Computed values

C1 Ge1 Si6 Sn4 (P1), biaxially strained by -1% in the (010) plane by DFT-LDA => volume 21.2 Å^3/atom
ordered NiZr0.5Ti0.5 (C2/m) by EAM (force field) (remark: doubtful: it relaxed to a cell whose proportions differ from the given one's by over 8%) => volume 15.0 Å^3/atom
MgCd2ZnTe4 (Pmm2) by HSE06 hybrid DFT => volume 33.2 Å^3/atom
Co1 Cu4 Ni2 Pt1 (I4mm) by PET-OMat-S (machine-learned potential) => volume 12.0 Å^3/atom
Ga3Se2S (P3m1), at 2 GPa by r²SCAN+D3(BJ) => volume 22.2 Å^3/atom
Cd3 Pb2 Se1 Te4 (I4mm), 6 GPa by MACE-MPA-0 (machine-learned potential) => volume 27.5 Å^3/atom
Ta5Al (C2/m), at 6 GPa by DFT (PBEsol) => volume 16.9 Å^3/atom
YMoN2 (R-3m) by PET-OMAD-S (machine-learned potential) => volume 11.5 Å^3/atom
Ba1 Cu2 O2 (I4_1/amd), ε_[100] = +1%, uniaxial by r2SCAN meta-GGA => volume 16.6 Å^3/atom; vs experiment: unstrained Ba1 Cu2 O2 (I41/amd): volume = 16.48 Å³/atom (diffraction)
Pd3 Si4 Y2 Zn1 (P-4m2), biaxially strained by +1% in the (001) plane by OFR2 => volume 16.9 Å^3/atom
full-Heusler ZrCo2Ga, biaxially strained by +2% in the (001) plane by DFT-LDA (remark: doubtful) => volume 13.1 Å^3/atom
silver dicyanamide (AgC2N3) (Pnma), biaxially strained by +1.5% in the (001) plane by DFT (PBEsol) => volume 15.3 Å^3/atom; vs experiment: unstrained AgC2N3 (Pnma): volume = 14.53 Å³/atom (diffraction)
AlSeCl (Pmmn) by MACE-MPA-0+D3(BJ) (machine-learned potential) => volume 21.6 Å^3/atom
UWB4 (Cmmm), +2% biaxial strain in the (001) plane by PET-OMat-S (machine-learned potential) => volume 10.7 Å^3/atom
Al1 Ca2 Ga1 N2 (P4mm) by r2SCAN meta-GGA => volume 15.9 Å^3/atom
Be2 Se3 Te2 Zn3 (R3m), 1 GPa by r2SCAN meta-GGA => volume 22.4 Å^3/atom
NbCo5PtAl (Amm2) by DFT (PBEsol) => volume 12.0 Å^3/atom
Br1 Cr2 I1 Te2 (Pmm2), opposite spins on successive (110) layers by rev-vdW-DF2 => volume 27.8 Å^3/atom
Cs1 Dy1 S2 (R-3m) by PET-OMat-S (machine-learned potential) => volume 29.4 Å^3/atom
C2H2N6O4 (P2_1/c), 4.5 GPa by HSE06+D3(BJ) => volume 9.3 Å^3/atom; vs experiment: C2H2N6O4 (P21/c) at ambient pressure: volume = 11.47 Å³/atom (293 K, diffraction)
Fe3 Ni3 Pt2 (P-4m2) by DFT (PBEsol) => volume 12.1 Å^3/atom
Fe9 Sc1 Y2 (R-3m) by SevenNet-0 (machine-learned potential) => volume 14.8 Å^3/atom
Fe5 Ge1 V4 (P4/mmm) by OFR2 => volume 11.6 Å^3/atom
SrCaTe4 (P4/nbm), +1.6% uniaxial strain along [110] by DFT (PBEsol) => volume 32.0 Å^3/atom